rhombohedral Bi2YLa (R-3m, no. 166) by MACE-MPA-0 (machine-learned potential) => C44 40.87 GPa, VRH Poisson's ratio 0.253, isotropic aggregate V_P 3.357 km/s, polycrystalline transverse sound velocity 1.930 km/s, Debye temperature (elastic) 196.2 K
trigonal MoHf2SiC4 (P3m1, no. 156) by AM05 => V/N 13.5 Å³/atom
orthorhombic Au3Pt2Ba (Cmmm, no. 65) by DFT-r2SCAN => D_calc 14.79 g/cm3, nearest-neighbor distance averaged over all atoms 2.841 Å, a-axis lattice constant 5.650 Å, lattice parameter b 9.922 Å, unit cell dimension c 4.479 Å, mean interatomic distance between platinum and its 6 nearest neighbouring atoms 2.773 Å
trigonal Ga3InTe3S (P3m1, no. 156) by SCAN+rVV10 => conduction-band effective mass 0.29 m_e
MgInAlSe3S (P1) by DFT-r2SCAN => V/N 26.6 Å³/atom
tetragonal ZnFe2Ti3 (P4/mmm, no. 123), under 5 GPa pressure by DFT-r2SCAN => volumetric change -2.712 %
rhombohedral Ti3La4O12 (R-3, no. 148), biaxial ε_∥ = -1.2%, (11-20) plane by DFT-HSE06 => calculated band gap 4.47 eV [experiment: Ti3La4O12 (R-3): optical gap = 3.9 eV (at an unstated temperature, from a diffuse-reflectance Tauc plot, on a powder)]
orthorhombic Pb2SiS4 (lead thiosilicate) (Ama2, no. 40) by DFT-HSE06 => frequency of the lowest Γ-point optical mode (negative values denote imaginary frequencies) 22.42 cm^-1
monoclinic Al4Ag3Zn5 (Cm, no. 8) by DFT-PBEsol (remark: doubtful: the cell and its end members may not have kept one structure) => mixing energy relative to Ag2Al and Zn2Al in the Cmcm structure -14.31 meV atom⁻¹
VGeSb (I4mm) by DFT-HSE06 => C13 73.54 GPa, C33 204.3 GPa, C44 115.9 GPa, VRH Poisson's ratio 0.180, isotropic aggregate V_P 5.701 km/s, polycrystalline transverse sound velocity 3.562 km/s
tetragonal ZnAl2Se4 (zinc aluminum selenide) (I-42m, no. 121), biaxial ε_∥ = +2%, (110) plane by DFT-HSE06 => frequency of the lowest Γ-point optical mode (negative values denote imaginary frequencies) 90.89 cm^-1
tetragonal GaZn2Ti3 (P4/mmm, no. 123), biaxial ε_∥ = -1.5%, (001) plane by PET-OMat-S (machine-learned potential) => V/N 15.5 Å³/atom
HfSnS4 (P3m1), +1.5% biaxial strain in the (0001) plane by rev-vdW-DF2 => V/N 23.4 Å³/atom
orthorhombic Sn3Si2Ge (Imm2, no. 44) by DFT-HSE06 (remark: without LO-TO splitting) => top zone-centre optical mode 391 cm^-1
NbRu (Pmmn) by DFT-HSE06 (remark: doubtful: it includes the strain energy of another functional's geometry) => heat of formation 0.02 eV per atom
tetragonal W6NbTa (P4/mmm, no. 123) by DFT-HSE06 => heat of formation -0.08 eV per atom